With r2SCAN, we obtain for monoclinic Zr3PtS4Te4 in Pm an electronic DOS in a window of about ±0.4 eV centered on the Fermi energy of 0.174 states/eV per atom. Calculations on the (110) surface of VCoSi in F-43m (9.6 Å film) with PBEsol (remark: doubtful: it includes the strain energy of another functional's geometry) yield a surface energy per unit area of 2.95 J/m². Measurements on YTaO4 (phase not stated) find a density of 7.5 g/cm³ (Nb-activated phosphor). Calculations on tetragonal YTaO4 in I-4m2 with PBEsol yield a lattice parameter a of 3.976 Å, a lattice constant c of 11.01 Å, a crystal density of 6.373 g cm⁻³, a mean NN distance of 2.005 Å and an average nearest-neighbor distance around Ta (CN = 6) of 1.991 Å. With PBEsol, we obtain for trigonal PdNiBi2(11-20) surface in P-3m1 (thickness t = 8.5 Å) (remark: doubtful: it includes the strain energy of another functional's geometry) a surface energy per unit area of 0.87 J/m². Calculations on tetragonal YInN2(110) surface in P4/mmm (thickness t = 9.5 Å) with PBEsol yield an E_vac − E_F of 3.71 eV. With PBE, we obtain for monoclinic ordered TiGe0.5Si1.5 in C2 an electronic DOS in a window of about ±0.4 eV centered on the Fermi energy of 0.360 states/eV per atom. With PBE, we obtain for monoclinic LuNbO4 in P2/c a directional harmonic mean hole mass ⟨1/m_h*⟩⁻¹ of 1.764 mₑ. With PBE, we obtain for a neutral As-on-Al antisite (next to 4 As) in Al4PAs3 in Pmm2 (32-atom cell) an average displacement of first-nearest-neighbor atoms away from the defect site of 0.139 Å and a maximum atomic displacement in the host lattice of 0.144 Å. Calculations on a Cu dopant on a Zn site (site 2 of 5) in trigonal HgZn5SeTe5 in P3m1 (site fraction 1/15) with r2SCAN (remark: doubtful: it includes the strain energy of another functional's geometry) yield a ΔE_sub of 1.29 eV. With PBEsol, we obtain for hexagonal TaSi2(0001) surface (thickness t = 6.6 Å) a mean NN distance of 2.587 Å, a slab thickness between the outermost nuclei of 4.510 Å and a closest atom–atom distance of 2.538 Å. With MEAM (force field), we obtain for the (110) surface of NiCu in C2/m (4.7 Å film) a surface energy per unit area of 1.75 J/m². With LDA, we obtain for a neutral N self-interstitial in cubic ordered Al0.75Ga0.25N in Pm-3m (32-atom supercell, elemental reference states) (remark: doubtful: it includes the strain energy of another functional's geometry) a ΔE_f of 3.76 eV. With r2SCAN+D3(BJ), we obtain for a sheet of MoSSe in Cm (2 layers) (remark: doubtful) an electron affinity of 4.23 eV. With PBE0, we obtain for a neutral In vacancy in cubic ordered InSb0.75As0.25 in P-43m (calculated in a cell of 32 atoms) (remark: doubtful) a net μ_spin per cell of 1 Bohr magnetons. Calculations on a sheet of WS2 in P63/mmc (1 layer) with PET-OMat-S (machine-learned potential) (remark: doubtful: it includes the strain energy of another functional's geometry) yield a ΔE_f of -0.83 eV/atom. Calculations on a neutral Fe-on-S antisite defect in arsenopyrite FeAsS (calculated in a cell of 36 atoms) with PBEsol yield an average displacement of first-nearest-neighbor atoms away from the defect site of 0.017 Å and a maximum atomic displacement in the host lattice of 0.069 Å. Calculations on L10 AuCu(110) surface (thickness t = 12.0 Å) with PBE yield an electronic DOS in a window of about ±0.2 eV centered on the Fermi energy of 0.297 states/eV per atom. With PW91, we obtain for hexagonal VSi2(0001) surface (thickness t = 10.6 Å) an electronic DOS in a window of about ±0.2 eV centered on the Fermi energy of 0.693 states/eV per atom. With r2SCAN, we obtain for a Bi dopant on a Ge site (4-fold site) in monoclinic Ge2Si7C3 in Cm (site fraction 1/6) (remark: doubtful) a ΔE_sub of 2.24 eV. With rev-vdW-DF2, we obtain for a 2D slab of rhombohedral GeBiInTe4 in R3m (1 monolayer) (remark: doubtful) an electron affinity of 5.30 eV. Calculations on the (11-20) surface of HgZnSeTe in P3m1 (6.5 Å film) with r2SCAN yield a surface energy per unit area of 0.22 J/m². When In0.5Ga0.5N (alloy, wurtzite, P63mc) is measured, the band gap is 1.75 eV (film, 295 K, optical absorption). Calculations on orthorhombic ordered In0.5Ga0.5N(010) surface in Pmc2_1 (thickness t = 17.7 Å) with HSE06@PBE yield a calculated direct gap E_g,dir of 1.276 eV. Calculations on CuAl2-type FeGe2(101) surface (thickness t = 7.5 Å) with PBEsol (remark: not the ground state) yield a mean NN distance of 2.416 Å, a slab thickness between the outermost nuclei of 6.149 Å and a closest atom–atom distance of 2.393 Å. Calculations on a 2D slab of VCr3O4Br4 with PBE+rVV10L+U yield an electron affinity of 4.71 eV.